Simulation summary

According to revTPSS, InAl$_{3}$As$_{3}$P (space group #38) has a lowest photon energy hν with α ≥ 10 μm⁻¹ of 2.555 eV, a spectral reflectance at 589 nm of 33.11 %, a refractive index at 589 nm of 3.700, an absorption index k at 589 nm of 0.186, a refractive index at 193 nm of 1.249 and an absorption index k at 193 nm of 2.608. According to DFT-HSE06, Cd$_{2}$HgZnSeTe$_{3}$ (space group #25) has a ΔE$_{f}$ of -0.54 eV atom⁻¹. According to SOGGA11, Ba2Mg4CoPt (space group Amm2) (Amm2 order with 67% unlike pairs) has a net spin moment of 0.08 Bohr magnetons per atom. According to DFT (LDA), CdZn$_{3}$Se$_{3}$Te (space group #44) (remark: doubtful: it includes the strain energy of another functional's geometry) has an energy relative to the ordered R3m structure of 2.328 meV per atom. According to vdW-DF, Zn$_{2}$SnGeO$_{6}$ (space group #146) has a conduction-band effective mass of 0.17 mₑ. At the ωB97X level, BaVF$_{6}$ (space group #166) shows a net spin moment of 0.12 Bohr magnetons per atom. Measurements on K2TeO4 (Pnma) find a volume of 18.52 Å³/atom (diffraction). At the DFT-PBEsol level, K$_{2}$TeO$_{4}$ (space group #139) shows a V/N of 15.0 A^3/atom. At the DFT-PBEsol level, SrTiSb2O8 (space group C2/c) shows a ΔE$_{f}$ of -1.99 eV atom⁻¹. According to DFT-PBEsol, Ni$_{7}$Mg (space group #225) has an elastic stiffness coefficient c$_{44}$ of 130.6 GPa, a maximum spin magnetic moment on a single atom of 0.440 Bohr magnetons, a Hill-averaged Poisson ratio of 0.301, a polycrystalline longitudinal sound velocity of 6.074 km s⁻¹, an aggregate shear-wave velocity V$_{S}$ of 3.243 km s⁻¹ and a θ$_{D}$^el of 486.6 K. At the PET-OMat-S (machine-learned potential) level, HfPdCo (space group #107) shows a V/N of 15.7 A^3/atom. At the DFT-r2SCAN level, Sc$_{5}$SnSe$_{4}$ (space group #87) shows a V/N of 21.5 A^3/atom. According to LAK, LuBiH2O2S2 (space group Pm) has a conduction-band effective mass of 0.61 mₑ. According to DFT-r2SCAN, HfV$_{2}$Te$_{4}$ (space group #12) (remark: not the ground state) has a net spin moment of 0.73 Bohr magnetons per atom. At the HSE06+D3(BJ) level, La$_{6}$SiC$_{2}$I$_{6}$ (space group #12) shows a calculated energy gap of 0.88 eV. At the rVV10 level, TaPtSe2Te2 (space group P-3m1) shows a bulk modulus B of 41 GPa. According to BEEF-vdW, Co$_{7}$Au (space group #225) (on the lattice of Co7Cu) has a bulk modulus B of 261 GPa. According to DD-PBE0, TeAsCl (space group #156) has a calculated direct band gap of 1.590 eV. At the DFT-PBEsol level, ScZr$_{2}$NbC$_{4}$ (space group #65) shows an electronic DOS in a window of about ±0.4 eV centered on the Fermi energy of 0.168 states/eV per atom and an energy relative to the ordered P2/m structure of -6.008 meV per atom. In experiments on unstrained Ta3O8 (Pmma), the volume is 13.02 Å³/atom (diffraction). According to DFT-r2SCAN, Ta$_{3}$O$_{8}$ (space group #51) (+1.5% uniaxial strain along [010]) has a V/N of 13.6 A^3/atom. At the PBEsol+SOC level, Hf$_{2}$CAs (space group #194) (+2% biaxial strain in the (0001) plane, other dimensions held) shows an electronic DOS in a window of about ±0.2 eV centered on the Fermi energy of 0.529 states/eV per atom, an energy relative to the unstrained structure of 14.01 meV per atom and a direction-averaged in-plane stress σ$_{ip}$ (positive for tension) of 7.014 GPa. At the MACE-MPA-0 (machine-learned potential) level, Sc$_{3}$InN$_{4}$ (space group #15) (+3% biaxial strain in the (001) plane, other dimensions held) shows an energy relative to the unstrained structure of 27.70 meV per atom and a direction-averaged in-plane stress σ$_{ip}$ (positive for tension) of 11.85 GPa. According to DFT-PBEsol, TiTaRh$_{5}$Pt (space group #25) (on the lattice of TiTaCo5Pt) has a bulk modulus B of 586 GPa. According to DFT-HSE06, SrTaH$_{7}$ (space group #11) has a min. Ta–1NN distance of 1.761 angstrom and a maximum distance from Ta to its first-shell neighbors of 2.050 angstrom. According to SevenNet-l3i5 (machine-learned potential), MnFePtCo (space group #44) (-3.6% uniaxial strain along [100], other dimensions held) has an energy relative to the unstrained structure of 19.49 meV per atom and a σ (uniaxial, tension positive) of -15.09 GPa. According to Stillinger-Weber (force field), Cd$_{3}$Zn$_{2}$Se$_{3}$Te$_{2}$ (space group #8) has a lowest optical phonon frequency at Γ (imaginary shown as negative) of 54.78 cm-1. Experiment gives ZrO2 (P42/nmc) a band gap of 5.8 eV (tetragonal). At the HSE06@PBE level, ZrO2 (space group P42/nmc) shows a calculated energy gap of 6.09 eV. According to DFT-PBEsol, Ti5VAg8 (space group Cmmm) (-2.4% biaxial strain in the (001) plane) (remark: not the ground state) has a net spin moment of 0.13 Bohr magnetons per atom. According to PBEsol+DMFT, MnAg$_{5}$ (space group #38) (remark: not the ground state) has a calculated energy gap of 0.00 eV. According to DFT-r2SCAN, Ta$_{2}$CrOs (space group #123) has a bulk modulus B of 274 GPa. At the DFT-r2SCAN level, Cd$_{2}$N (space group #60) shows a ΔE$_{f}$ of 0.51 eV atom⁻¹. According to r2SCAN+D3(BJ), La$_{2}$Te$_{2}$S (space group #166) (+3% biaxial strain in the (0001) plane, other dimensions held) has a conduction-band effective mass of 0.77 mₑ. At the r2SCAN+D3(BJ)-ATM level, Ta$_{3}$W$_{3}$Ti$_{2}$ (space group #71) shows an electronic DOS in a window of about ±0.2 eV centered on the Fermi energy of 0.996 states/eV per atom.